First-principles data

ordered Sr₀.₅Ca₀.₅O (R-3m), P = 4 GPa; r²SCAN; atomic volume 14.9 Å³ per atom
chalcopyrite silver aluminum telluride, (001) biaxial strain, ε = +0.75%; SevenNet-l3i5+D3(BJ) (machine-learned potential); atomic volume 30.2 Å³ per atom [experimental value: unstrained AgAlTe2 (I-42d): volume = 29.31 Å³/atom (diffraction)]